Simulation summary

trigonal SnEuN2 [P3m1] was studied in MACE-MPA-0 (machine-learned potential), where its volume equals 18 Å³ per atom.
Al3PAs2 [P3m1] (+1% biaxial strain in the (0001) plane, other dimensions held) was studied in DFT-PBEsol, where its energy relative to the unstrained cell equals 2.466 meV/atom and its mean in-plane stress, positive in tension equals 1.816 GPa.
Within DFT-PBE, fluorite-type PtAl2 [Fm-3m] (+1% biaxial strain in the (001) plane) (remark: without LO-TO splitting) is found to have a highest zone-center phonon of 294 cm⁻¹.
In the lab, Fe3Si (Fm-3m) shows an ordered moment of 1.2 μB (for Fe). Within DFT-PBEsol, cubic Fe3Si [Fm-3m] is found to have a density of states within about 0.2 eV of the Fermi level of 0.828 states/eV per atom, a mean Fermi velocity of 2.210 10⁵ m/s, a spin polarisation near the Fermi level of 3.68 % and a largest spin moment on one atom of 2.451 μB.
Within DFT-r2SCAN, tetragonal MoWO6 [P4cc] ((100)-plane biaxial strain: -0.5%) is found to have a lowest optical phonon at the zone centre (negative if imaginary) of -189.5 cm⁻¹.
Within DFT (LDA), tetragonal Al4P3As [I-42m] is found to have a volume of 21 Å³ per atom.
As measured, ZrSiO4 (phase not stated) has an electronic permittivity of 3.8 (from refractive index squared). As measured, ZrSiO4 (zircon) has a refractive index of 1.923 (at 589 nm, 293 K, birefringent crystal). Within DFT-PBEsol, monoclinic ZrSiO4 [P2_1/c] is found to have a lowest optical phonon at the zone centre (negative if imaginary) of -100.3 cm⁻¹, a mean electronic relative permittivity of 4.757 and a long-wavelength refractive index (mean over directions) of 2.181.
Within PBE+D3(BJ), monoclinic In3Ag3Li2 [Cm] ((001)-plane biaxial strain: +1.5%) is found to have a volume of 19 Å³ per atom.
Ge2Bi2SeSTe3 [Cm] (at 4 GPa) was studied in DFT-PBEsol, where its volume equals 26 Å³ per atom.
trigonal ZnPt2Se3 [P-3m1] was studied in DFT-r2SCAN, where its density of states within about 0.4 eV of the Fermi level equals 0.131 states/eV per atom.
Within PBE+U, Mn2GeMoO7 [Cm] (-3% biaxial strain in the (001) plane, other dimensions held) is found to have a largest spin moment on one atom of 4.516 μB.
WMo3S6Se2 [P-6m2] was studied in HSE06@PBE (remark: doubtful: the k-points may have missed a band edge, or a crossing of bands), where its calculated smallest direct gap equals 1.547 eV.